First-principles data

Q: What does PET-OMat-S (machine-learned potential) give for CuInSn in P4_2/mmc, #131?
A: The volume is 22.2 Å³ per atom.

Q: What does PET-MAD-S 1.6 (machine-learned potential) give for MgHf2B6 in P6/mmm, #191?
A: The volume is 9.7 Å³ per atom.

Task: estimate the PBEsol result for Cu3AsS2Se2 in C2, #5.
Answer: volume 19.3 Å³ per atom

Q: What does r²SCAN+rVV10 give for YMgLaAg in F-43m, #216?
A: The energy of formation is -0.14 eV per atom.

Q: What does r²SCANh give for ordered Cd0.5Zn0.5Se in Pmc2_1, #26?
A: The calculated smallest direct gap is 1.956 eV.
When Cd0.5Zn0.5Se (alloy, F-43m) is measured, the band gap is 2.1 eV (experimental value quoted from Adachi's 2009 compilation).

Task: estimate the LDA result for YInCO in R-3m.
Answer: calculated band gap 0.48 eV

Task: estimate the r²SCAN+rVV10 result for Al4NP2Bi in Pmm2, #25.
Answer: density of states within about 0.2 eV of the Fermi level 0.247 states/eV per atom

Task: estimate the PBEsol result for SnGeSi4 in P3m1 (remark: without LO-TO splitting).
Answer: top optical phonon 469 cm⁻¹

Task: estimate the PBE0 result for Ba2CN2BrI in Cm, #8 (at 3 GPa).
Answer: calculated smallest direct gap 5.799 eV

Q: What does PBEsol give for ordered ScSe0.75S0.25 in Pm-3m, #221?
A: The lowest optical phonon at the zone centre (negative if imaginary) is 55.44 cm⁻¹.

Task: estimate the LDA result for MnMoS4 in P2/m, #10.
Answer: net moment 0.42 μB per atom

Task: estimate the MACE-MPA-0 (machine-learned potential) result for Nb2Co5Ni in Cmmm, #65.
Answer: volume 12.4 Å³ per atom

Q: What does r²SCAN give for Rb2InLuS4 in P2/m, #10 (remark: doubtful)?
A: The hole mass (harmonic mean over directions) is 0.622 m_e.

Task: estimate the HSE06 result for In5Ga2P5As2 in R3m, #160 (at 3 GPa).
Answer: change in volume -3.888 %

Task: estimate the MACE-MPA-0 (machine-learned potential) result for Nb3Cu2AuZn6 in Cmmm, #65.
Answer: transverse speed of sound in a polycrystal 2.390 km/s and elastic Debye temperature 322.9 K

Task: estimate the PET-OMAD-S (machine-learned potential) result for ordered In0.75Ga0.125Al0.125Sb in R3m, #160.
Answer: lowest optical phonon at the zone centre (negative if imaginary) 19.02 cm⁻¹, mean lattice thermal conductivity at 300 K 7.744 W/(m K), lattice thermal conductivity across the c axis at 300 K 8.406 W/(m K), lattice thermal conductivity along the c axis at 300 K 6.419 W/(m K) and mean lattice thermal conductivity at 300 K with a single isotope of each element 7.786 W/(m K)